First-principles data

Compound	Symmetry	Method	Result	measured
YZn6Ga2	P4/mmm	r2SCAN+rVV10	total magnetic moment per atom 0.00 μ_B/atom	-
tetragonal BaPd2H4	I4/mmm, no. 139	PBEsol	formation energy per atom -0.30 eV/atom	-
cubic IrHg4	Im-3m, no. 229	r2SCAN	ρ_calc 13.40 g/cm^3; cohesive energy 1.76 eV/atom; Fermi-level density of states 0.38 per eV per atom	-
cubic Mg2NiGa	Fm-3m, no. 225	PBEsol	ρ_calc 4.71 g/cm^3; Fermi-level density of states 0.41 per eV per atom	-
tetragonal PrPd2Hg4In3	I4/mmm, no. 139	a learned potential, Reuss's bound at 300 K, on a structure that the potential relaxed and DFT didn't	Reuss bulk modulus at 300 K from a machine-learning interatomic potential 75.8 GPa	-
BaNb2O4	Pbcm	r2SCAN	CBM effective mass 1.50 m₀	-
LiYMo2O8	P-1	r2SCAN	V/N 13.0 Å^3/atom	volume = 13.00 Å³/atom (diffraction)
hexagonal BaPtSb	P-6m2, no. 187	phonons alone in PBEsol, at 300 K	electron λ_mfp(300 K) 3.4 nm	-
cubic PaNiTl	F-43m, no. 216	r2SCAN	ρ_calc 12.43 g/cm^3; formation energy with respect to competing phases 67 meV atom⁻¹; cohesive energy 4.52 eV/atom	-
tetragonal lithium sodium sulfate	I-4, no. 82	r2SCAN, of the electrons alone, at long wavelengths	optical refractive index 1.438; birefringence magnitude 0.003	NaLiSO4 (P31c): refractive index = 1.491 (powder, at 589 nm, in the basal plane, grain immersion in white light)
monoclinic lithium tetrafluoroaurate	C2/m, no. 12	HSE06	calculated Eg 4.23 eV	-
tetragonal Cu3Tl2Al8Pb2	I4/mmm, no. 139	r2SCAN	ρ_calc 6.61 g/cm^3; formation energy with respect to competing phases 55 meV atom⁻¹; cohesive energy 3.43 eV/atom; Fermi-level density of states 0.34 per eV per atom	-